First-principles data

With PBEsol, we obtain for NiVTe4 (space group No. 11) a shortest distance from Te to its first shell of neighbours of 2.535 Å and a longest distance from Te to its first shell of neighbours of 2.714 Å.
Calculations on rhombohedral graphite (carbon) (space group No. 166) (initially C2/m) with LDA yield a shear modulus (Hill average) of 123.8 GPa, a Young's modulus (Hill average) of 300.1 GPa, an elastic constant C11 of 1138 GPa, an elastic constant C12 of 224.7 GPa, an elastic constant C13 of -3.28 GPa and an elastic constant C33 of 43.74 GPa. Measurements on C (Fd-3m) find a Young's modulus of 1140 GPa (single crystal, GHz ultrasonic interferometry). Measurements on C (diamond, Fd-3m) find a shear modulus of 536 GPa (treated as isotropic solid).
With PET-OMat-S (machine-learned potential), we obtain for a sheet of MoSTe (+1% biaxial strain in its plane) a lowest optical phonon at the zone centre (negative if imaginary) of 156.7 cm⁻¹.
With PET-OMat-S (machine-learned potential), we obtain for Pb2SSe (space group Amm2) (remark: doubtful: it includes the strain energy of another functional's geometry) a formation energy of -0.50 eV/atom.